DFT results

With r2SCAN+rVV10, we obtain for MgAgAs-type SnAuLu a formation energy of -0.89 eV per atom. Calculations on YCu4Cd (space group F-43m) with DFT (r2SCAN) yield a formation energy of -0.25 eV per atom. Calculations on cubic scandium trihydride with DFT (PBE) yield a formation energy of -0.43 eV per atom. Calculations on PdEuKO<sub>3</sub> (space group No. 12) with DFT (r2SCAN) yield a formation energy of -1.94 eV per atom. Calculations on Nd4Cu3MoO12 (space group Pmn21) with DFT (r2SCAN) yield a formation energy of -2.51 eV per atom. With DFT (r2SCAN), we obtain for LaOs2B2 (space group Fddd) a formation energy of -0.52 eV per atom. Calculations on Be<sub>2</sub>NiTi (space group No. 166) with DFT (r2SCAN) yield a formation energy of -0.34 eV per atom. Calculations on Re<sub>2</sub>FeMnO<sub>8</sub> (space group No. 8) with r2SCAN+U yield a formation energy of -1.85 eV per atom. With r2SCAN+U, we obtain for MoCrCl<sub>6</sub> (space group No. 162) a formation energy of -1.32 eV per atom. Calculations on CaBaLi<sub>2</sub>N<sub>2</sub> (space group No. 11) with DFT (r2SCAN) yield a formation energy of -0.64 eV per atom. With hybrid DFT (HSE06), we obtain for LiNi2FeO4 (space group P2/c) a formation energy of -1.70 eV per atom. With DFT (r2SCAN), we obtain for Ru<sub>2</sub>CaLiP<sub>2</sub> (space group No. 99) a formation energy of -0.89 eV per atom. Calculations on RbPoF<sub>5</sub> (space group No. 46) with DFT (r2SCAN) yield a formation energy of -2.61 eV per atom. With DFT (r2SCAN), we obtain for BaV2ReO8 (space group P-3m1) a formation energy of -2.53 eV per atom. With DFT (r2SCAN), we obtain for RbNaN<sub>2</sub>O<sub>6</sub> (space group No. 160) a formation energy of -1.00 eV per atom. Calculations on hafnium trifluoride (HfF<sub>3</sub>) (space group No. 221) with r2SCAN+rVV10 yield a formation energy of -3.43 eV per atom. With DFT (r2SCAN), we obtain for Al<sub>2</sub>OsLa (space group No. 63) a formation energy of -0.50 eV per atom. With r2SCAN+rVV10, we obtain for CuKCl<sub>2</sub> (space group No. 12) a formation energy of -1.38 eV per atom. Calculations on potassium yttrium tungstate (KYW<sub>2</sub>O<sub>8</sub>) (space group No. 126) with hybrid DFT (HSE06) yield a formation energy of -2.55 eV per atom. Calculations on CdNa<sub>2</sub>Se<sub>2</sub> (space group No. 60) with DFT (r2SCAN) yield a formation energy of -1.06 eV per atom. With DFT (PBE), we obtain for NiAs-type titanium arsenide a formation energy of -0.92 eV per atom. Calculations on Co<sub>3</sub>Si<sub>4</sub>O<sub>12</sub> (space group No. 5) with r2SCAN+U yield a formation energy of -2.37 eV per atom. With DFT (r2SCAN), we obtain for orthorhombic TiNiSi (space group Pnma) a formation energy of -0.87 eV per atom. With DFT (r2SCAN), we obtain for Mn3PN4 (space group P-43m) a formation energy of -0.65 eV per atom. With r2SCAN+rVV10, we obtain for CsLi2SbS4 (space group I-42m) a formation energy of -0.99 eV per atom. With DFT (r2SCAN), we obtain for Li2CdPb (space group R3m) a formation energy of -0.26 eV per atom. Calculations on BiLi<sub>3</sub>O<sub>3</sub> (space group No. 147) with hybrid DFT (HSE06) yield a formation energy of -1.63 eV per atom. With hybrid DFT (HSE06), we obtain for pyrochlore La2Hf2O7 (space group Fd-3m) a formation energy of -3.69 eV per atom. Calculations on chalcopyrite magnesium silicon phosphide (space group No. 122) with r2SCANh yield a formation energy of -0.54 eV per atom. With DFT (r2SCAN), we obtain for lithium boron nitride (Li<sub>3</sub>BN<sub>2</sub>) (space group No. 12) a formation energy of -0.94 eV per atom. As measured, Li3BN2 (P42/mnm) has a formation enthalpy of -534.5 kJ/mol (high-temperature oxide melt drop solution calorimetry). Calculations on SnPd<sub>3</sub>Ca<sub>16</sub>O<sub>24</sub> (space group No. 2) with DFT (r2SCAN) yield a formation energy of -2.61 eV per atom. Calculations on VMnNi2Sb2 (space group P-4m2) with DFT (PBE) yield a formation energy of -0.15 eV per atom.